Task: estimate the LDA result for 3C-GeC (biaxially strained by +3% in the (001) plane).
Answer: atomic volume 12.3 Å^3/atom

Q: What does PBE give for chalcopyrite MgSiP$_{2}$ (space group I$\bar{4}$2d) (biaxially strained by -1.5% in the (001) plane)?
A: The atomic volume is 21.0 Å^3/atom.
When unstrained MgSiP2 (I-42d) is measured, the volume is 20.65 Å³/atom (diffraction).

Q: What does AM05 give for ordered Sn$_{0.5}$Si$_{0.25}$Ge$_{0.25}$O$_{2}$ (space group Pmmm)?
A: The atomic volume is 10.8 Å^3/atom.

Task: estimate the r2SCAN result for CdLi$_{2}$SiSe$_{4}$ (space group I$\bar{4}$).
Answer: atomic volume 24.3 Å^3/atom

Q: What does PBEsol give for B1 NaH (biaxially strained by -2.25% in the (001) plane)?
A: The atomic volume is 13.3 Å^3/atom.
In the lab, unstrained NaH (Fm-3m) shows a volume of 14.53 Å³/atom (diffraction).

Task: estimate the PET-OMAD-S (machine-learned potential) result for ordered Si$_{1.5}$Ge$_{3.5}$C (space group Cm).
Answer: atomic volume 17.9 Å^3/atom

Task: estimate the PBEsol result for LiBiHf2O6 (space group I-42m).
Answer: atomic volume 12.8 Å^3/atom

Q: What does SCAN give for GaPbLi$_{2}$ (space group P4/mmm)?
A: The atomic volume is 18.5 Å^3/atom.